Simulation summary

formula & space group & system & measured & theory & result \\
\hline
Sc$_3$Co$_2$Ga & P4/mmm & -1.2% [001] uniaxial strain & - & r2SCAN & DOS within ~0.2 eV of E$_F$ 0.383 states/eV per atom; spin polarisation of the electronic states near the Fermi level 33.22 %; maximum spin magnetic moment on a single atom 1.344 Bohr magnetons; strain energy E$_s$ 0.990 meV atom⁻¹; longitudinal stress in uniaxial tension (+) or compression (−) -1.488 GPa \\
ScTiAg & P4/nmm & - & - & HSE06 & DOS within ~0.2 eV of E$_F$ 0.601 states/eV per atom \\
MgRh2Zn & Fm-3m & on the lattice of MgRh2Si & - & HSEsol & DOS within ~0.2 eV of E$_F$ 0.375 states/eV per atom; average band velocity magnitude at E$_F$ 9.119 10⁵ m/s \\
Sc3RhZn2 & P4/mmm & on the lattice of Y3RhZn2 & - & PBEsol+U & DOS within ~0.2 eV of E$_F$ 0.835 states/eV per atom \\
Pb$_7$Sn$_3$ & C2/m & +2% equibiaxial strain in (001), other strain components zero & - & LDA & DOS within ~0.2 eV of E$_F$ 0.497 states/eV per atom \\
HfZnGa$_2$ & P4/mmm & - & - & HSE06 & DOS within ~0.2 eV of E$_F$ 0.256 states/eV per atom; average band velocity magnitude at E$_F$ 8.588 10⁵ m/s; G$_H$ 69.57 GPa; Hill Young's modulus E$_H$ 172.4 GPa; elastic constant C$_{11}$ 198.7 GPa; elastic constant C$_{12}$ 62.30 GPa \\
LaPtPdAu & Pmmm & - & - & HSE06 & DOS within ~0.2 eV of E$_F$ 0.188 states/eV per atom; average band velocity magnitude at E$_F$ 6.587 10⁵ m/s \\
CeCuGe & P6$_3$/mmc & -1.6% (0001) biaxial strain & unstrained CeCuGe (P63/mmc): ordered moment = 1.11 μB (for Ce, 1.5 K, neutron powder diffraction) & AM05+SOC & DOS within ~0.2 eV of E$_F$ 2.780 states/eV per atom; maximum spin magnetic moment on a single atom 0.619 Bohr magnetons; maximum magnitude of the site-projected orbital moment 0.414 Bohr magnetons \\
Ga$_3$Pt$_2$ & P$\bar{3}$m1 & - & - & r2SCAN & DOS within ~0.2 eV of E$_F$ 0.229 states/eV per atom \\
TaW$_3$Mo$_4$ & Pmmm & +1.5% (100) biaxial strain & - & rev-vdW-DF2 & DOS within ~0.2 eV of E$_F$ 0.554 states/eV per atom \\
PtSnTe$_3$S & P3m1 & -1% [11$\bar{2}$0] uniaxial strain & - & rVV10 & DOS within ~0.2 eV of E$_F$ 0.517 states/eV per atom; strain energy E$_s$ 0.397 meV atom⁻¹; longitudinal stress in uniaxial tension (+) or compression (−) -0.542 GPa \\
Zr$_3$Mo$_2$ & R$\bar{3}$m & - & - & r2SCAN & DOS within ~0.2 eV of E$_F$ 0.936 states/eV per atom; direction-averaged Drude plasma frequency 3.972 eV; unscreened plasma frequency along c 4.615 eV; direction-averaged ρλ 11.82 10⁻¹⁶ Ω m²; resistivity–mean free path product in the basal plane 13.89 10⁻¹⁶ Ω m²; product of resistivity and electron mean free path along the c direction 9.112 10⁻¹⁶ Ω m² \\